Calculated properties

G₀W₀@r2SCAN gives FNbO<sub>3</sub>Sn (Pna2<sub>1</sub>) a calculated smallest vertical QP gap minus fundamental QP gap (G₀W₀ without e–h interaction) of 0.13 eV.

r2SCAN predicts that Ge<sub>2</sub>Mn<sub>2</sub>Sm (I4/mmm) has a K<sub>0</sub> of 84 GPa.

r2SCAN+rVV10 predicts that CuPSn (P-3m1) has an E<sub>f</sub> of -0.03 eV atom⁻¹.

r2SCAN gives a (01-18) slab of CHf<sub>3</sub>N (R3m) a surface energy σ of 2.04 J/m².

r2SCAN gives Ga<sub>3</sub>O<sub>3</sub>Sc (C2/m) a ρ<sub>calc</sub> of 5.04 g/cm3, a decomposition energy (negative if stable) of 84 meV atom⁻¹, a cohesion energy of 5.06 eV atom⁻¹ and a density of states at the Fermi level of 0.11 per eV per atom.

HSE06 predicts that AlBaO<sub>6</sub>RuSr (F-43m) has a net spin moment of 0.00 μB/atom.

r2SCAN+DMFT at 600 K with a fixed double counting, paramagnetic gives Hf<sub>2</sub>Mn<sub>5</sub>MoTa (R-3m) (double counting: fixed, bands: r2scan, kelvin: 600) a charge gap of the paramagnetic DMFT solution of 0.0 eV, a largest long-time local moment (z component, paramagnetic DMFT) of 1.02 μ_B and a largest equal-time local moment ⟨m_z²⟩^(1/2) from dynamical mean-field theory (DMFT) of 2.25 μ_B.

r2SCAN predicts that CaFeIrSi<sub>2</sub> (I-4m2) has a net spin moment of 0.00 μB/atom.

r2SCAN+rVV10 gives ZnFe2Te4 (I-4) a ρ<sub>calc</sub> of 5.62 g/cm3, a decomposition energy (negative if stable) of 116 meV atom⁻¹ and a cohesion energy of 3.19 eV atom⁻¹.

r2SCAN gives Mn2FeGa (P4/mmm) a net spin moment of 0.00 μB/atom. Experiment gives Mn2FeGa (tetragonal Heusler (D0_22-type), I4/mmm) a saturation moment per atom of 0.1775 μB (5 K, magnetometry).

r2SCAN+rVV10 predicts that Be<sub>4</sub>P<sub>2</sub>Te (P3m1) has a K<sub>0</sub> of 83 GPa.

r2SCAN predicts that Cu<sub>2</sub>SiY (P3m1) has an E<sub>f</sub> of -0.53 eV atom⁻¹.